Simulation summary

1. Zn5NiTi2 [#139], +1% biaxial strain parallel to (110): r2SCAN+rVV10 mean atomic volume 13.8 A^3/atom
2. ZnCd3S2Te2 [#25]: Stillinger-Weber (force field) mean atomic volume 27.7 A^3/atom
3. TiHgCu2SeTe3 [#8]: N12 mean atomic volume 27.1 A^3/atom
4. TaMnSe3 [#11], at p = 2 GPa: rVV10 mean atomic volume 20.4 A^3/atom
5. Cu2Ni [#63]: DFT-LDA mean atomic volume 10.5 A^3/atom
6. ZrCa2S2Se2 [#139], at p = 2 GPa: r2SCAN meta-GGA mean atomic volume 25.2 A^3/atom
7. Zn2CdO3 [Cmc21]: r2SCAN meta-GGA mean atomic volume 13.2 A^3/atom
8. tetragonal magnesium dihydride: r2SCAN meta-GGA mean atomic volume 10.0 A^3/atom [measured: volume = 10.27 Å³/atom (diffraction)]
9. Ti2CrPt9 [P4/mmm], -3% biaxial strain in the (110) plane: MACE-MPA-0 (machine-learned potential) mean atomic volume 14.9 A^3/atom
10. InN [P42/mnm], -1.5% biaxial strain in the (001) plane: HSE06 hybrid DFT mean atomic volume 15.9 A^3/atom [measured: unstrained InN (P63mc): volume = 15.39 Å³/atom (diffraction)]
11. NbTa5 [#164], +0.75% uniaxial deformation along [0001]: r2SCAN meta-GGA mean atomic volume 18.1 A^3/atom
12. Kr (krypton) [#225], at p = 8 GPa: DFT-LDA mean atomic volume 26.4 A^3/atom
13. VTlAgF6 [#216]: r2SCAN meta-GGA mean atomic volume 17.1 A^3/atom
14. Ni3CoNb4Ge4 [#121]: PET-OMat-S (machine-learned potential) mean atomic volume 14.5 A^3/atom
15. C6H18AlCl3N2 [#62]: HSE06+D3 mean atomic volume 10.0 A^3/atom [measured: volume = 10.38 Å³/atom (203 K, diffraction)]
16. NiAl8MoTa2 [#156]: DFT (PBEsol) mean atomic volume 14.8 A^3/atom